## fluorite-type SrCl2 in Fm-3m
DFT-PBEsol results
modulus of rigidity (Hill average): 14.90 GPa
E$_{Hill}$: 39.56 GPa
elastic constant C$_{11}$: 72.92 GPa
elastic constant C$_{12}$: 20.92 GPa
elastic constant C$_{44}$: 10.08 GPa
experiment: shear modulus = 14.69 GPa (fluorite, 300 K, Hill average from single-crystal constants, resonance), C11 = 70.2 GPa, C12 = 16.4 GPa, C44 = 9.72 GPa (195 K, ultrasonic pulse echo)

## rhombohedral LaAlO$_{3}$, at 3 gigapascals
DFT (r2SCAN) results
V/N: 11 A^3/atom
experiment: LaAlO3 (R-3c) at ambient pressure: volume = 10.85 Å³/atom (diffraction)

## Pb$_{3}$STe$_{2}$ in P$\bar{3}$m1
PBE0 results
theoretical smallest direct gap: 1.432 eV

## ilmenite-type MgGeO$_{3}$ in R$\bar{3}$, at 4 gigapascals
HSE06@PBE results
theoretical smallest direct gap: 6.040 eV
experiment: MgGeO3 (Pbca) at ambient pressure: optical gap = 5.68 eV (polycrystal, 295 K, diffuse reflectance)

## hcp Ru in P63/mmc, at 4.5 GPa
DFT-PBEsol results
remark: without LO-TO splitting
highest Γ-point phonon frequency: 275 cm-1

## rock-salt TaC, under uniaxial strain of +1.2% in the [001] direction
DFT-PBE results
V/N: 11 A^3/atom
experiment: unstrained TaC (Fm-3m): volume = 11.04 Å³/atom (diffraction)

## VC2 in P6/mmm, on the lattice of VB2
PET-OMat-S (machine-learned potential) results
lowest ω$_{opt}$(Γ) (< 0 if imaginary): -535.4 cm-1

## Al$_{3}$P$_{2}$Sb in P3m1
HSE06@PBE results
theoretical energy gap: 0.8 eV